HISS predicts that the Mn₂Fe₂Co (11-20) surface (space group R3m, no. 160) (4.8 Å film) (remark: doubtful) has a WF of 3.84 eV.
rSCAN gives α-quartz GeO₂ (space group P3₁21, no. 152) a theoretical widest band gap in the vicinity of the Fermi level of 4.132 eV and a theoretical gap between the highest occupied and lowest unoccupied levels of 4.132 eV. When it is measured, the band gap is 6.6 eV (hexagonal, quartz type).
r2SCAN gives copper-site tellurium in CuO (space group P4₂/mmc, no. 131) (1 in 16) a unit cell dimension a of 2.935 angstrom, a unit-cell edge length c of 5.172 angstrom, an average nearest-neighbor distance at the 4-coordinate dopant site of 2.184 angstrom and a volume change per atom of 3.748 %.
PBEsol gives the neutral zirconium self-interstitial in SnZr₂MoS₈ (space group C2/m, no. 12) (24-atom cell) an electronic density of states near the Fermi level (within about 0.4 eV) of 0.387 states/eV per atom.
PBEsol gives a film with its surfaces parallel to the (110) planes of Sr₃MgIn₂ (about 9 Å thick) an electronic density of states near the Fermi level (within about 0.2 eV) of 1.034 states/eV per atom.
HSE06+D3(BJ) predicts that Nb substituting for Hf (4-fold site) in HfZrS3Te (space group P2/m) (1 in 4) has a theoretical gap between the highest occupied and lowest unoccupied levels of 0.000 eV.
MS-B86bl predicts that the PbFe₂HfO₆ (010) surface (space group Pmn2₁, no. 31) (11.1 Å film) (remark: not the ground state; doubtful: it includes the strain energy of another functional's geometry) has a specific surface energy of 0.42 J m⁻².
PET-OMat-S (machine-learned potential) gives a neutral Sb interstitial in In3As2Sb (space group P-3m1) (24-atom cell, from the pure elements) (remark: doubtful) a formation enthalpy of 1.28 eV.
PET-MAD-S 1.6 (machine-learned potential) gives HfTiCu (space group P4/nmm, no. 129) a K_0 of 113 GPa.
PBEsol0+SOC predicts that Nb₂SnO₆ (space group C2/c, no. 15) has a theoretical band-gap energy of 3.22 eV. Measurements on it find an optical gap of 2.33 eV (roughly, with about 2.45 eV in most powders from a flux, at an unstated temperature, by diffuse reflectance).
PBEsol gives ScCoFeGe₂ (space group I-4m2, no. 119) an electronic density of states near the Fermi level (within about 0.4 eV) of 0.794 states/eV per atom.
HSE06 gives the (100) surface of CdC4N2H4Cl2 (space group C2/m) (5.8 Å film) a theoretical smallest valence-to-conduction band gap at the same k-point of 3.780 eV.
LDA predicts that neutral antisite cobalt on the gallium sublattice (8-fold site) in SrCo₂Ga₅ (space group Immm, no. 71) (32-atom cell, from the pure elements) (remark: doubtful: it includes the strain energy of another functional's geometry) has a formation enthalpy of 1.53 eV.
HSE06 predicts that Ti4MoN4 (space group I4/m) (remark: doubtful: it includes the strain energy of another functional's geometry) has a ΔE_f of -1.56 eV per atom.
PET-OMat-S (machine-learned potential) predicts that Au₃Zn₇Cu (space group Cm, no. 8) has a Voigt–Reuss–Hill shear modulus of 22.82 GPa, a Young's modulus E in the Hill approximation of 63.55 GPa, a highest zone-center phonon frequency of the computed cell of 175.7 cm-1, a mixing energy relative to Au₃Cu₈ and Au₃Zn₈ in the C2/m structure of -26.31 meV/atom, a Hill-averaged Poisson ratio of 0.393 and a polycrystalline longitudinal elastic wave velocity v_l of 3.417 km s⁻¹.
r2SCAN+SOC gives the CaHfIr (100) surface (space group P4/nmm, no. 129) (6.7 Å film) (remark: doubtful: it includes the strain energy of another functional's geometry) a specific surface energy of 1.39 J m⁻².